First-principles data

* monoclinic SnGe2SiO8 (space group P2/m, #10), +0.5% biaxial strain parallel to (001): GGA-PBEsol minimum optical phonon frequency ω_min at the Γ point (imaginary modes negative) 142.5 cm⁻¹, one-third of the trace of the high-frequency dielectric tensor 4.285, static refractive index n(0) averaged over directions 2.070
* MnAu4 (space group I4/m): GGA-PBEsol calculated E_gap 0.0 eV
* monoclinic RuTaO4 (space group P2_1/c, #14): MACE-MPA-0 (machine-learned potential) isotropic shear modulus μ (Hill approximation) 91.00 GPa, Hill-averaged Young's modulus 243.4 GPa, ν_VRH 0.337, polycrystalline longitudinal sound velocity 6.394 km s⁻¹, polycrystalline shear wave velocity 3.167 km s⁻¹, Debye characteristic temperature from elastic data 482.5 K
* fcc Ni, without spin polarization: GGA-PBE (remark: doubtful: the average over energy may be far from the value at the Fermi level itself, and can even change the other way) electronic DOS in a window of about ±0.4 eV centered on the Fermi energy 2.178 states/eV per atom
* monoclinic HfSi2O6 (space group C2, #5): GGA-PBEsol V/N 16 Å^3/atom
* monoclinic Ga2GeSiO7 (space group Cm, #8): revPBE (remark: doubtful: it includes the strain energy of another functional's geometry) ΔE_f -1.7 eV atom⁻¹
* trigonal ZnMgO2 (space group P3m1, #156): r2SCAN+D4 V/N 9 Å^3/atom
* monoclinic NbAlO4 (space group P2_1, #4): GGA-PBEsol ΔE_f -2.8 eV atom⁻¹
* HfMoS4 (space group P-6m2): MS2 calculated E_gap 0.0 eV
* BNbC2 (space group P63mc): HSEsol calculated E_gap 0.0 eV
* monoclinic Ge5C7 (space group Cm, #8), pressurized to 4 GPa: LDA electronic DOS in a window of about ±0.4 eV centered on the Fermi energy 0.147 states/eV per atom
* tetragonal ScLaSrO4 (space group I4mm, #107): GGA-PBEsol V/N 14 Å^3/atom
* monoclinic NbTaN (space group Cm, #8): r²SCAN ΔE_f -1.1 eV atom⁻¹
* tetragonal Ni2BaAs2, +2.25% biaxial strain parallel to (001): GGA-PBEsol cell length a 4.178 Å, c-axis lattice parameter 11.29 Å, volumetric mass density 6.819 g/cm3, average nearest-neighbor distance 2.566 Å, min. Ba–1NN distance 3.432 Å, distance from barium to the furthest atom in its first coordination sphere 3.511 Å; vs experimental value: unstrained Ni2BaAs2 (ThCr2Si2-type tetragonal, I4/mmm): a = 4.147, c = 11.619 Å (300 K)
* orthorhombic TiHfSrBaO6 (space group Pmmm, #47): GGA-PBE cell length a 4.092 Å, cell length b 5.747 Å, c-axis lattice parameter 5.749 Å, volumetric mass density 6.721 g/cm3, average nearest-neighbor distance 2.177 Å
* tetragonal AlYAs2 (space group P4/mmm, #123): PET-OMat-S (machine-learned potential) (remark: without LO-TO splitting) highest-frequency Γ mode without LO–TO splitting 226 cm⁻¹